At the r²SCAN level, PtRhAl$_{2}$ (space group Fm$\bar{3}$m) shows a mean density of states in a window of roughly ±0.2 eV centred on E$_{F}$ of 0.609 states/eV per atom and a mean Fermi velocity ⟨v$_{F}$⟩ of 5.100 10⁵ m/s.

At the PBEsol level, Nb6SbAl (space group Pm-3) (on the lattice of Nb6WAl) shows a mean density of states in a window of roughly ±0.2 eV centred on E$_{F}$ of 1.331 states/eV per atom.

At the PBEsol level, Si$_{4}$GeC$_{3}$ (space group P$\bar{4}$3m) (+1.6% biaxial strain in the (001) plane) shows a mean density of states in a window of roughly ±0.2 eV centred on E$_{F}$ of 0.136 states/eV per atom, a strain energy per atom of 5.711 meV per atom and an average in-plane stress (σ$_{xx}$ + σ$_{yy}$)/2 (tensile > 0) of 4.513 GPa.

According to HSE06, Pt5Al (space group P-62m) has a mean density of states in a window of roughly ±0.2 eV centred on E$_{F}$ of 0.685 states/eV per atom, a modulus of rigidity (Hill average) of 44.20 GPa, a Young's modulus (Voigt–Reuss–Hill average) of 125.2 GPa, a second-order elastic constant C$_{11}$ of 305.8 GPa, a second-order elastic constant C$_{12}$ of 222.3 GPa and a second-order elastic constant C$_{13}$ of 222.2 GPa.

According to PBEsol, Ti$_{4}$Al$_{3}$ (space group P6/mmm) (+3% shear strain between [1-100] and [0001]) has a mean density of states in a window of roughly ±0.2 eV centred on E$_{F}$ of 0.599 states/eV per atom, a strain energy per atom of 4.102 meV per atom and a shear stress τ of 2.732 GPa.

At the r²SCAN level, Ti$_{2}$VSi$_{2}$ (space group P4/mbm) (-0.5% uniaxial strain along [110]) shows a mean density of states in a window of roughly ±0.2 eV centred on E$_{F}$ of 0.487 states/eV per atom, a strain energy per atom of 0.299 meV per atom and a uniaxial stress σ (positive in tension) of -1.431 GPa.

At the LDA level, HfTiNS (space group P$\bar{3}$m1) shows a mean density of states in a window of roughly ±0.2 eV centred on E$_{F}$ of 0.409 states/eV per atom.

According to r²SCAN+SOC, Nb$_{2}$W$_{3}$Mo$_{4}$ (space group P$\bar{3}$m1) (+1% biaxial strain in the (0001) plane, other dimensions held) has a mean density of states in a window of roughly ±0.2 eV centred on E$_{F}$ of 0.428 states/eV per atom.

According to PBEsol, titanium digermanide (TiGe$_{2}$) (space group Fddd) (on the lattice of TiSi2) has a mean density of states in a window of roughly ±0.2 eV centred on E$_{F}$ of 0.334 states/eV per atom, an orientationally averaged unscreened plasma frequency of 5.270 eV and a direction-averaged ρλ of 12.56 10⁻¹⁶ Ω m².

At the r²SCAN level, NiPdZn2As2 (space group P-4m2) (+0.75% uniaxial strain along [100]) shows a mean density of states in a window of roughly ±0.2 eV centred on E$_{F}$ of 0.320 states/eV per atom.

Measurements on unstrained MnCu4In (P63mc) find an ordered moment of 4.5 μB (for Mn, at 22 K, by neutron diffraction). At the r²SCAN+rVV10 level, MnCu$_{4}$In (space group F$\bar{4}$3m) (+2% uniaxial strain along [110]) shows a mean density of states in a window of roughly ±0.2 eV centred on E$_{F}$ of 0.319 states/eV per atom, a near-E$_{F}$ spin polarization of 26.23 %, a maximum spin magnetic moment on a single atom of 4.281 μB, a strain energy per atom of 2.258 meV per atom and a uniaxial stress σ (positive in tension) of 2.778 GPa.

According to r²SCAN, BaLaAu$_{2}$Sn$_{2}$ (space group P$\bar{3}$m1) (+1% uniaxial strain along [0001]) has a mean density of states in a window of roughly ±0.2 eV centred on E$_{F}$ of 0.635 states/eV per atom, a strain energy per atom of 0.490 meV per atom and a uniaxial stress σ (positive in tension) of 0.357 GPa.

At the HSE06 level, TaTiNb4Si4 (space group P4/m) (+0.5% biaxial strain in the (001) plane) shows a mean density of states in a window of roughly ±0.2 eV centred on E$_{F}$ of 0.403 states/eV per atom, a strain energy per atom of 1.095 meV per atom and an average in-plane stress (σ$_{xx}$ + σ$_{yy}$)/2 (tensile > 0) of 2.084 GPa.

At the HISS level, LaSc$_{2}$Ga$_{3}$ (space group P4/mmm) (-1.6% biaxial strain in the (001) plane) shows a mean density of states in a window of roughly ±0.2 eV centred on E$_{F}$ of 0.346 states/eV per atom, a strain energy per atom of 4.012 meV per atom and an average in-plane stress (σ$_{xx}$ + σ$_{yy}$)/2 (tensile > 0) of -1.908 GPa.

At the r²SCAN level, VMo (space group Pm$\bar{3}$m) shows a mean density of states in a window of roughly ±0.2 eV centred on E$_{F}$ of 0.678 states/eV per atom, a mean Fermi velocity ⟨v$_{F}$⟩ of 6.678 10⁵ m/s, an orientationally averaged unscreened plasma frequency of 7.894 eV and a direction-averaged ρλ of 6.176 10⁻¹⁶ Ω m².

According to LDA, ordered In$_{0.5}$Ga$_{0.5}$Ni (space group P4/mmm) has a mean density of states in a window of roughly ±0.2 eV centred on E$_{F}$ of 0.437 states/eV per atom and a mean Fermi velocity ⟨v$_{F}$⟩ of 6.453 10⁵ m/s.

According to r²SCAN, ordered Ti$_{0.25}$Hf$_{0.25}$Zr$_{0.5}$ (space group P4/mmm) has a mean density of states in a window of roughly ±0.2 eV centred on E$_{F}$ of 1.528 states/eV per atom, a mean Fermi velocity ⟨v$_{F}$⟩ of 3.715 10⁵ m/s, an orientationally averaged unscreened plasma frequency of 5.751 eV, a Drude ħω_p (ab-plane component) of 5.775 eV, an ω$_{p}$ ∥ c of 5.703 eV and a direction-averaged ρλ of 6.508 10⁻¹⁶ Ω m².

At the AM05 level, Ba$_{2}$Cd$_{3}$Ge (space group R$\bar{3}$m) shows a mean density of states in a window of roughly ±0.2 eV centred on E$_{F}$ of 0.665 states/eV per atom.

At the WC level, W5Ru3 (space group Cmmm) shows a mean density of states in a window of roughly ±0.2 eV centred on E$_{F}$ of 0.604 states/eV per atom.

At the r²SCAN level, LaNi$_{3}$Cu$_{2}$ (space group P6/mmm) shows a mean density of states in a window of roughly ±0.2 eV centred on E$_{F}$ of 0.550 states/eV per atom, an orientationally averaged unscreened plasma frequency of 3.765 eV, a Drude ħω_p (ab-plane component) of 3.166 eV, an ω$_{p}$ ∥ c of 4.742 eV, a direction-averaged ρλ of 13.90 10⁻¹⁶ Ω m² and a (ρλ)_ab of 16.81 10⁻¹⁶ Ω m².

At the PBEsol level, Ca2Pd2In (space group Immm) shows a mean density of states in a window of roughly ±0.2 eV centred on E$_{F}$ of 0.560 states/eV per atom, a modulus of rigidity (Hill average) of 26.72 GPa, a Young's modulus (Voigt–Reuss–Hill average) of 70.82 GPa, an orientationally averaged unscreened plasma frequency of 5.042 eV, a direction-averaged ρλ of 12.85 10⁻¹⁶ Ω m² and a Poisson's ratio ν$_{H}$ in the Hill approximation of 0.325.

At the LDA level, Mo$_{4}$Ir$_{3}$Pt (space group Fmm2) shows a mean density of states in a window of roughly ±0.2 eV centred on E$_{F}$ of 0.593 states/eV per atom.

At the HSE06 level, NbTi$_{2}$Mo (space group Fm$\bar{3}$m) shows a mean density of states in a window of roughly ±0.2 eV centred on E$_{F}$ of 1.548 states/eV per atom and a mean Fermi velocity ⟨v$_{F}$⟩ of 4.509 10⁵ m/s.

According to SCAN+rVV10, La3InO (space group P4/mmm) has a mean density of states in a window of roughly ±0.2 eV centred on E$_{F}$ of 0.793 states/eV per atom.